Simulation summary

Task: estimate the PBEsol result for Sr2Tl3GaP4 in No. 8 (remark: doubtful: it relaxed to a cell whose proportions differ from the given one's by over 8%).
Answer: V/N 25.7 Å3/atom

Q: What does SOGGA11 give for ordered Hf0.5Ti1.5SiC3 in No. 156?
A: The V/N is 12.7 Å3/atom.

Task: estimate the r2SCAN result for ordered InSb0.25As0.75 in No. 221.
Answer: V/N 24.4 Å3/atom

Task: estimate the r2SCAN+D3(BJ) result for In2HfN2 in No. 166.
Answer: V/N 17.3 Å3/atom

Q: What does r2SCAN give for monoclinic Cu2SnS3 (-0.5% uniaxial strain parallel to [001])?
A: The V/N is 19.9 Å3/atom.
Experiment gives unstrained Cu2SnS3 (Cc) a volume of 20.11 Å³/atom (diffraction).

Q: What does MACE-MPA-0 (machine-learned potential) give for GaPOS3 in No. 1?
A: The V/N is 21.9 Å3/atom.

Q: What does PBEsol give for ErWO4 in No. 65?
A: The V/N is 12.8 Å3/atom.

Task: estimate the PET-OMat-S (machine-learned potential) result for Co2HfSi2 in No. 139 (-1% equibiaxial strain in (110)).
Answer: V/N 13.2 Å3/atom

Task: estimate the WC result for AgAlS2 in P3m1 (+3% biaxial strain in the (0001) plane).
Answer: V/N 18.7 Å3/atom
Measurements on unstrained AgAlS2 (P3m1) find a volume of 18.14 Å³/atom (diffraction).

Q: What does PET-OMat-S (machine-learned potential) give for BaPt4Cd in No. 216?
A: The V/N is 20.1 Å3/atom.

Q: What does HSE06 give for Mg2Si in No. 225 (under an applied pressure of 1.5 GPa)?
A: The V/N is 20.6 Å3/atom.
As measured, Mg2Si (Fm-3m) at ambient pressure has a volume of 21.22 Å³/atom (diffraction).

Q: What does rigid-ion Morse (force field) give for LiNbO3-type ZnSnO3 in R3c (+3% biaxial strain in the (11-20) plane)?
A: The V/N is 11.5 Å3/atom.